Computed values

Calculations on Sr2GaAsO6 [Fm-3m] with r²SCAN yield a calculated E<sub>gap</sub> of 0.91 eV.
Calculations on MoTc<sub>2</sub>Si [P4/mmm, no. 123] with r²SCAN yield a B<sub>0</sub> of 286 GPa.
With r²SCAN, we obtain for ferric titanate (Fe<sub>2</sub>TiO<sub>5</sub>) [C2/c, no. 15] a formation energy per atom of -2.26 eV/atom. In the lab, Fe2TiO5 (pseudobrookite, Cmcm) shows a formation enthalpy of -1753.5 kJ/mol (298 K).
Calculations on O3-LiVO<sub>2</sub> with r2SCAN+U+rVV10 yield a formation energy per atom of -2.48 eV/atom.
Calculations on GdPd<sub>6</sub>Bi [Fm-3m, no. 225] with GGA-PBE yield a crystallographic density D<sub>x</sub> of 11.76 g/cc, an energy relative to the most stable decomposition products of 23 meV per atom, an energy of cohesion of 4.08 eV/atom and a DOS at E<sub>F</sub> of 0.36 per eV per atom.
Calculations on β-MnS [F-43m] with r2SCAN+rVV10 fit to orders, Monte Carlo yield a T_N from exchange constants fitted to spin-configuration energies of 197 K. In the lab, it shows a Néel temperature of 100 K (β, zinc blende, approximate value).
With GGA-PBE, we obtain for LaIrB [P4/nmm, no. 129] (nonmagnetic calculation) a formation energy per atom of -0.53 eV/atom.
Calculations on RbLu2F7 [P4/mbm] with GGA-PBE yield a volume of 16.1 Å3/atom.
With GGA-PBE, we obtain for VFe<sub>3</sub> [Fm-3m, no. 225] a total magnetic moment per atom of 1.23 Bohr magnetons per atom.
Calculations on boron phosphide (BP) [I-43d, no. 220] with HSE yield a calculated E<sub>gap</sub> of 1.07 eV. When BP (F-43m) is measured, the band gap is 2.0 eV (300 K).
With r2SCAN+rVV10, we obtain for GaHfTaO<sub>6</sub> [P312, no. 149] a total magnetic moment per atom of 0.00 Bohr magnetons per atom.
With r²SCAN, we obtain for SrAgSb [P-6m2, no. 187] a crystallographic density D<sub>x</sub> of 6.00 g/cc, an energy relative to the most stable decomposition products of 60 meV per atom, an energy of cohesion of 3.22 eV/atom and a DOS at E<sub>F</sub> of 0.13 per eV per atom.
With r²SCAN, we obtain for beryllium fluoride (BeF<sub>2</sub>) [Fd-3m, no. 227] a B<sub>0</sub> of 73 GPa. As measured, BeF2 (amorphous) has a bulk modulus of 19 GPa (adiabatic).
With r2SCAN+U, we obtain for TiTcO<sub>4</sub> [P2<sub>1</sub>/c, no. 14] a volume of 10.7 Å3/atom.
With r2SCANh, we obtain for PbTiO3 [R-3] a calculated E<sub>gap</sub> of 3.14 eV.
Calculations on Cs<sub>2</sub>AgWCl<sub>6</sub> [Fm-3m, no. 225] with r2SCAN+rVV10 yield a total magnetic moment per atom of 0.00 Bohr magnetons per atom.
With GGA-PBE, we obtain for TaNbO<sub>5</sub> [P-6m2, no. 187] a total magnetic moment per atom of 0.00 Bohr magnetons per atom.
Calculations on Sr<sub>2</sub>CuSi<sub>2</sub>O<sub>7</sub> [P-42<sub>1</sub>m, no. 113] with r²SCAN yield a volume of 13.9 Å3/atom.
With r2SCAN+rVV10, we obtain for Cs2BeMn2Te4 [P42/mcm] a volume of 33.8 Å3/atom.
Calculations on LiMn<sub>5</sub>Au<sub>3</sub> [C2, no. 5] with r²SCAN yield a total magnetic moment per atom of 0.00 Bohr magnetons per atom.
With r2SCAN+U, we obtain for AlV(BO3)2 [R-3] a B<sub>0</sub> of 216 GPa.
Calculations on Ba<sub>3</sub>P<sub>14</sub> [P-1, no. 2] with r2SCAN+rVV10 yield a calculated direct gap E<sub>g</sub>^dir of 1.63 eV.
Calculations on CsCuZrTeSe<sub>2</sub> [Cmcm, no. 63] with r2SCAN+rVV10 yield a formation energy per atom of -1.20 eV/atom.
With r²SCAN, we obtain for TaVW<sub>2</sub> [Fm-3m, no. 225] a volume of 15.7 Å3/atom.
Calculations on perovskite GdVO<sub>3</sub> with r2SCAN+U yield a volume of 11.5 Å3/atom.
With r²SCAN, we obtain for NaLiGd<sub>2</sub>O<sub>4</sub> [P2/c, no. 13] a B<sub>0</sub> of 101 GPa.
Calculations on CdCl2-type nickel(II) chloride with PBEsol+DMFT at 600 K yield a share of the density of states projected onto magnetic ions at the poorer edge of that gap of 48 %.
With r²SCAN, we obtain for MnFeBe<sub>4</sub> [P-3m1, no. 164] a volume of 8.9 Å3/atom.
Calculations on uranium(VI) oxide (UO<sub>3</sub>) [Cmcm, no. 63] with r²SCAN yield a modulus of rigidity of 25 GPa and a Young's modulus of 67 GPa.
With r2SCAN+U, we obtain for MgMnAlO4 [Imma] a formation energy per atom of -2.81 eV/atom.
Calculations on PbHfF<sub>7</sub> [P1, no. 1] with r²SCAN yield a crystallographic density D<sub>x</sub> of 6.30 g/cc.
Calculations on cubic sodium bismuthide with r2SCAN+rVV10 yield a crystallographic density D<sub>x</sub> of 4.30 g/cc, an energy relative to the most stable decomposition products of 9 meV per atom and an energy of cohesion of 1.98 eV/atom. When Na3Bi (P63/mmc) is measured, the density is 3.7 g/cm³ (X-ray density).